- strontium hafnium selenide (space group No. 2): DD-r²SCANH computed smallest direct gap 1.393 eV
- Au2Bi2CsK3 (space group No. 6): PBEsol bulk modulus 16 GPa
- ordered ZnS0.2Se0.8 (space group No. 160), biaxially strained by +2.4% in the (11-20) plane, cell otherwise fixed: r2SCAN lowest optical phonon at the zone centre (negative if imaginary) 39.74 cm⁻¹
- Ag2Ga2S3Te (space group No. 5), under biaxial strain of -1.5% in the (010) plane: HSE06 computed smallest direct gap 1.915 eV, energy relative to the unstrained cell 2.291 meV/atom, mean in-plane stress, positive in tension -1.049 GPa
- NPSr3 (space group No. 8): r2SCAN hole mass (harmonic mean over directions) 1.059 m_e, highest zone-centre vibration of the computed cell 380.2 cm⁻¹
- Ta3C2P (space group P63/mmc): HSE06 computed band gap 0.0 eV
- HfWRuC (space group P-6m2), on the lattice of TiWRuC: PBEsol density of states within about 0.2 eV of the Fermi level 0.445 states/eV per atom
- Cu2GaTi (space group No. 225): r2SCAN lattice constant a 5.962 Å, density 7.667 g/cm³, mean distance to the nearest neighbour 2.582 Å, shortest distance from Cu to another atom 2.582 Å
- GaZn5Zr (space group No. 123): r²SCAN+SOC formation energy 0.0 eV per atom
- trigonal caesium bismuth bromide, under biaxial strain of -1.5% in the (0001) plane: PBEsol volume 37 Å³ per atom; vs observed: unstrained Cs3Bi2Br9 (P-3m1): volume 38.79 Å³/atom (diffraction)
- SnSiC3 (space group R-3m): r²SCAN+rVV10 computed band gap 0.0 eV
- As2Ga2In3P3 (space group No. 44), under biaxial strain of +1% in the (001) plane: HSE06 computed smallest direct gap 1.105 eV, energy relative to the unstrained cell 1.595 meV/atom, mean in-plane stress, positive in tension 1.030 GPa